DFT results

| Formula | Symmetry | Case | Method | Result | expt. |
|---|---|---|---|---|---|
| cadmium orthosilicate (Cd2SiO4) | Pbam, no. 55 | (010) surface, 9.7-Å-thick slab | LDA | calculated minimum vertical band gap 0.779 eV | - |
| Mo3Ru3Co | R3m | - | PBEsol | density of states within about 0.2 eV of the Fermi energy 1.153 states/eV per atom; spin polarization around the Fermi energy -11.74 %; largest local magnetic moment (spin contribution) 0.796 Bohr magnetons | - |
| Sr2CaF6 (11-20) | P-3m1, no. 164 | 5.9-Å-thick slab | LDA | ionisation energy 6.62 eV | - |
| BAs | P63/mmc | sheet, 4 layers | HSE06 | calculated minimum vertical band gap 0.313 eV | bulk BAs (zinc blende, F-43m): smallest direct gap = 4.12 eV (300 K, spectroscopic ellipsometry) |